Computed values

| Crystal | Space group | System | Theory | Remark | Result | experiment |
|---|---|---|---|---|---|---|
| La2Ni2SiP | P-6m2 | - | DFT (PBEsol) | - | polycrystalline Poisson's ratio ν (Hill average) 0.330; longitudinal wave speed cL in a polycrystal 5.011 km s⁻¹; vt (polycrystal) 2.524 km s⁻¹; Debye temperature derived from elastic moduli 314.7 K | - |
| Al1 C2 W1 | P3m1 | - | PET-OMat-S (machine-learned potential) | - | Voigt–Reuss–Hill shear modulus 54.45 GPa; VRH-averaged elastic modulus E 148.2 GPa; elastic constant C11 260.7 GPa; elastic constant C12 158.0 GPa; elastic constant C13 134.6 GPa; elastic constant C33 233.2 GPa | - |
| C1 Ca2 Cd1 Ir1 | P4/mmm | - | SCAN | - | density of states N(E) averaged over approximately EF ± 0.2 eV 0.408 states/eV per atom | - |
| beta-W | - | under uniaxial strain of -0.5% in the [110] direction | EAM (force field) | without LO-TO splitting | highest optical phonon frequency at Γ 193 cm^-1 | - |
| Au1 C2 P1 Ta4 | P-6m2 | - | PET-OMat-S (machine-learned potential) | - | lowest zone-center optical phonon frequency (negative if imaginary) 68.04 cm^-1 | - |
| ordered VS0.5Te1.5 | P-3m1 | - | rVV10 | - | V/N 24.3 Å^3/atom | - |
| Ca1 Cu2 Sn1 | P4/mmm | - | DFT (PBEsol) | without LO-TO splitting | highest optical phonon frequency at Γ 241 cm^-1 | - |
| Ce1 Fe1 Ge3 | I4mm | - | DFT (r2SCAN) | - | lowest zone-center optical phonon frequency (negative if imaginary) 100.5 cm^-1 | - |
| Ag1 Sc1 Se2 | P-421m | - | RS-DDH | - | calculated minimum direct band gap 1.207 eV | - |
| Ag1 As1 Ga2 Se2 | I-4m2 | - | PET-OMat-S (machine-learned potential) | - | formation energy -0.39 eV/atom | - |
| As1 Ga1 O4 | I41/amd | - | PBEsol+D3 | - | formation energy -1.38 eV/atom | As1 Ga1 O4 (P3121): formation enthalpy = -1.739 eV/atom (298 K) |
| As1 Ba1 Cl1 Sr1 | R3m | - | DFT (PBEsol) | - | electron band mass 0.44 mₑ | - |
| Al5 Mo3 Ni3 Ti1 | Cmm2 | - | HISS | - | calculated bandgap 0.00 eV | - |
| Al4 In1 P1 Sb4 | R3m | - | r²SCAN+SOC | - | calculated bandgap 0.00 eV | - |
| Ba1 F6 Si1 | Fm-3m | - | DFT (r2SCAN) | - | electron band mass 0.63 mₑ | - |
| EuMnCoP2 | I-4m2 | - | PET-OMat-S (machine-learned potential) | - | lowest zone-center optical phonon frequency (negative if imaginary) 112.0 cm^-1 | - |
| I4 In1 K2 Tl1 | P2/m | - | r²SCAN+rVV10 | - | calculated bandgap 2.88 eV | - |
| Cu1 S2 Sc1 | I-42d | +1.12% shear deformation between [001] and [110] | DFT (PBEsol) | - | calculated minimum direct band gap 1.321 eV | unstrained Cu1 S2 Sc1 (P3m1): smallest direct gap = 2.3 eV (optical absorption) |
| Au1 Bi3 Pt1 | P21/m | - | DFT (r2SCAN) | - | theoretical density 12.95 g/cc; avg. NN distance rNN 2.819 Å; lattice parameter a 7.808 Å; unit-cell parameter b 4.104 Å; c 8.195 Å; conventional unit cell angle β 95.90 degrees | - |
| Cd1 Mg1 P4 Pb2 | I-4 | - | DFT (r2SCAN) | - | V/N 26.8 Å^3/atom | - |
| Ag1 Br6 Na1 Pt1 | P312 | - | optB88-vdW | - | calculated bandgap 0.56 eV | - |
| In2 N5 Sc2 Y1 | C2/m | - | hybrid DFT (HSE06) | - | calculated minimum direct band gap 2.588 eV | - |
| Hg3 S1 Se1 Te2 Zn1 | Cm | - | PET-OMAD-S (machine-learned potential) | - | formation energy -0.24 eV/atom | - |
| Nb2Zn | P4/nmm | - | hybrid DFT (HSE06) | - | formation energy 0.09 eV/atom | - |
| Ir1 Rh2 W1 | Cmcm | - | RPA@r²SCAN | - | formation energy -0.33 eV/atom | - |
| Ti2SiN | P63/mmc | - | PET-MAD-S 1.6 (machine-learned potential) | - | V/N 12.4 Å^3/atom | - |
| RhZnCu4 | F-43m | on the lattice of RhAuCu4 | HISS | - | calculated bandgap 0.00 eV | - |
| GeSi5C2 | Amm2 | - | GFN1-xTB (tight binding) | - | density of states N(E) averaged over approximately EF ± 0.2 eV 0.155 states/eV per atom | - |
| Hf5TiS6 | P-62m | - | DFT (PBEsol) | - | V/N 16.3 Å^3/atom | - |
| Au1 Zr3 | Pm-3n | in the Ti3Au lattice | DFT (PBEsol) | - | density of states N(E) averaged over approximately EF ± 0.2 eV 0.891 states/eV per atom | - |
| MgWS4 | P2/c | -3% biaxial strain in the (100) plane | PET-MAD-S 1.6 (machine-learned potential) | - | lowest zone-center optical phonon frequency (negative if imaginary) 52.50 cm^-1 | - |
| H3 Na2 Rb1 | Immm | - | DD-PBE0 | - | calculated minimum direct band gap 5.649 eV | - |